Calculated properties

compound	symmetry	functional	result	observed
Zn2TiO4	R-3	HSEsol	calculated min. direct gap 5.07 eV; density 4.26 g/cm3; ΔE vs. competing phases 43 meV/atom	Zn2TiO4 (cubic inverse spinel, Fd-3m): optical gap = 3.44 eV (direct Tauc plot, phase assigned within multiphase powder, diffuse reflectance Tauc plot); Zn2TiO4 (spinel, Fd-3m): density = 5.12 g/cm³
ZnPSe2S	P-1	HSE06 hybrid DFT	calculated min. direct gap 3.34 eV; density 3.57 g/cm3; ΔE vs. competing phases 8 meV/atom	-
KAc<sub>2</sub>AsTe<sub>2</sub>	P-3m1	HSE06 hybrid DFT	calculated min. direct gap 1.88 eV; calculated energy gap including spin-orbit interaction 1.25 eV	-
NbAsO<sub>4</sub>	Pnma	HSE06 hybrid DFT	calculated min. direct gap 4.03 eV	-
Li<sub>2</sub>CdSiSe<sub>4</sub>	Pmn2<sub>1</sub>	HSE06 hybrid DFT	calculated min. direct gap 3.04 eV; calculated energy gap including spin-orbit interaction 2.95 eV	-
lutetia	R-3c	HSE06 hybrid DFT	calculated min. direct gap 5.86 eV; calculated energy gap including spin-orbit interaction 5.83 eV; density 9.63 g/cm3; ΔE vs. competing phases 47 meV/atom	Lu2O3 (Ia-3): band gap = 5.5 eV, band gap = 5.79 eV (optical spectra); Lu2O3 (cubic, Ia-3): density = 9.41 g/cm³ (298 K)
CdIn3As3Te	R3m	HSE06 hybrid DFT	calculated min. direct gap 0.50 eV; calculated energy gap including spin-orbit interaction 0.33 eV	-
GePBr	Pnnm	HSE06 hybrid DFT	calculated min. direct gap 2.90 eV	-